compound; symmetry; system; theory; result; observed
tungsten; No. 229; +2% isotropic strain within the (111) plane; PBEsol; "density of states within about 0.2 eV of the Fermi level 0.457 states/eV per atom; mean Fermi velocity 7.950 10⁵ m/s; Drude plasma energy (mean over directions) 7.573 eV; Drude plasma energy (in the basal plane) 7.512 eV; Drude plasma energy (along c) 7.694 eV; resistivity times mean free path, ρλ (mean over directions) 8.350 10⁻¹⁶ Ω m²"; "W (Im-3m): product of resistivity and mean free path 10.1 10⁻¹⁶ Ω m² (film, by Fuchs' model, Fuchs-Sondheimer fit of resistivity against thickness); unstrained W (Im-3m): plasma energy 7 eV (infrared surface-wave interferometry), plasma energy 6.41 eV (Drude fit by eye to infrared optical constants), plasma energy 6.4 eV"
rhodium diselenide; No. 136; -; vdW-DF-cx; density of states within about 0.2 eV of the Fermi level 1.172 states/eV per atom; -
IrPtAl2; No. 123; -; PBEsol; "density of states within about 0.2 eV of the Fermi level 0.231 states/eV per atom; mean Fermi velocity 8.888 10⁵ m/s; shear modulus (Hill average) 92.04 GPa; Young's modulus (Hill average) 242.6 GPa; elastic constant C11 393.0 GPa; elastic constant C12 108.9 GPa"; -
ZrWN; No. 156; -; WC; "density of states within about 0.2 eV of the Fermi level 0.318 states/eV per atom; mean Fermi velocity 6.232 10⁵ m/s"; -
MoAl2; No. 191; -; r2SCAN; density of states within about 0.2 eV of the Fermi level 0.559 states/eV per atom; -
NaTl-type LiZn; -; [001]–[110] shear strain: +5.4%; optB88-vdW; "density of states within about 0.2 eV of the Fermi level 0.309 states/eV per atom; mean Fermi velocity 9.960 10⁵ m/s; Drude plasma energy (mean over directions) 7.875 eV; resistivity times mean free path, ρλ (mean over directions) 8.468 10⁻¹⁶ Ω m²; energy relative to the unstrained cell 7.698 meV/atom; shear stress 3.162 GPa"; -
4H-silver; -; starting from the P63/mmc structure; r2SCAN; "density of states within about 0.2 eV of the Fermi level 0.261 states/eV per atom; Drude plasma energy (mean over directions) 9.163 eV; Drude plasma energy (in the basal plane) 9.174 eV; Drude plasma energy (along c) 9.141 eV; resistivity times mean free path, ρλ (mean over directions) 8.630 10⁻¹⁶ Ω m²; resistivity times mean free path, ρλ (in the basal plane) 8.469 10⁻¹⁶ Ω m²"; Ag (Fm-3m): plasma energy 9.1 eV (Drude, interband term separate), plasma energy 9 eV, plasma energy 9.1 eV (300 K, infrared Drude fit)
α-titanium; No. 194; at 15 GPa; SCAN; "density of states within about 0.2 eV of the Fermi level 0.838 states/eV per atom; mean Fermi velocity 3.173 10⁵ m/s"; -